C5H9ErN2O8 (C2221): calculated and measured properties

Volume: calculated: r2SCAN+rVV10 9.99 Å³/atom | lab: 10.30 Å³/atom (296 K, diffraction); 10.30 Å³/atom (290 K, diffraction)